cubic Laves phase YIr2 / SCAN / a 7.484 angstrom [measured: a = 7.518 Å (C15)]
ThOSe (P4/nmm, No. 129) / SCAN / ΔE_f -3.18 eV per atom
Mn2Al3Si3O11(OH)3 (P21/m) / RPBE / spin contribution to the Mn magnetic moment 4.23 Bohr magnetons
Hf2Au (I4/mmm) / HSE06 hybrid DFT / a 3.240 angstrom / lattice parameter c 11.611 angstrom [measured: a = 3.231, c = 11.606 Å (X-ray powder diffraction)]
Ta4AlC3 MAX phase / AM05 / V/N 12.6 Å³ per atom [measured: volume = 12.64 Å³/atom (293 K, diffraction)]
huntite-type YAl3(BO3)4 / r2SCAN+D4 / compression modulus 208 GPa
rock-salt YN / r2SCAN+rVV10 / V/N 14.6 Å³ per atom [measured: volume = 14.50 Å³/atom (diffraction)]
GdCd4O(BO3)3 (Cm) / HSE06 hybrid DFT / calculated lowest direct bandgap 3.76 eV
magnetite (Fe3O4) (Fd-3m, No. 227) / r2SCAN meta-GGA / a 8.350 angstrom [measured: a = 8.394 Å (inverse spinel)]
CuSO4·5H2O (P-1) / HSEsol / net magnetic moment μ 0.05 μB per atom
B20 OsSi / PET-OMATPES (a learned potential that was trained on r2SCAN), at its own relaxed structure and not DFT's / V/N 13.5 Å³ per atom [measured: volume = 13.22 Å³/atom (diffraction)]
α-MnSO4 / r2SCAN+D3 (remark: D3 may have made this false) / calculated lowest direct bandgap 3.71 eV
α-TeO2 (P41212, No. 92) / DFT (PBEsol) / electronic contribution to the dielectric constant 6.03 [measured: electronic permittivity = 5.38 (alpha, tetragonal paratellurite, single crystal, along c, 300 K, FT-IR reflectance)]
wurtzite CdS / RPBE (remark: without LO-TO splitting) / maximum zone-center phonon frequency (no LO-TO splitting) 268 1/cm [measured: CdS (F-43m): highest zone-centre phonon = 246 cm⁻¹ (film, 4.1 nm, 100 K, in situ resonant Raman)]
orthorhombic KClO4 / revPBE / V/N 18.5 Å³ per atom [measured: volume = 14.80 Å³/atom (120 K, diffraction)]
BiSeI (Pnma, No. 62) / DFT (PBEsol) / a 8.628 angstrom / unit-cell edge length b 4.185 angstrom / lattice parameter c 10.638 angstrom [measured: a = 8.697, b = 4.221, c = 10.574 Å (293 K, diffraction, on the paper's own axes)]
Ce3Pd3Bi4 (I-43d, No. 220) / r2SCAN+rVV10 / ΔE_f -0.89 eV per atom
rock-salt KBr, on the r2SCAN+rVV10 structure / r2SCAN+rVV10 with independent particles and r2SCAN+rVV10's gap / electronic contribution to the dielectric constant 2.70 [measured: electronic permittivity = 2.36 (298 K)]
Pb7Bi4Se13 (C2/m, No. 12) / HSE06 hybrid DFT / ΔE_f -0.51 eV per atom
YbAl2 (Fd-3m) / r2SCAN meta-GGA / a 7.830 angstrom [measured: a = 7.877 Å (Cu2Mg type)]
AuCd-type MoPt / r2SCAN meta-GGA / ΔE_f -0.35 eV per atom
MoBr3 (Pmmn, No. 59) / optB88-vdW / a 6.072 angstrom / unit-cell edge length b 11.436 angstrom / lattice parameter c 6.612 angstrom [measured: a = 6.077, b = 11.442, c = 6.605 Å (298 K, diffraction, on the paper's own axes)]
MnPd (Pm-3m, No. 221) / MS2 / V/N 14.3 Å³ per atom [measured: volume = 15.63 Å³/atom (diffraction)]
C15 ZrMo2 (Fd-3m, No. 227) / revTPSS / V/N 18.0 Å³ per atom [measured: volume = 17.92 Å³/atom (diffraction)]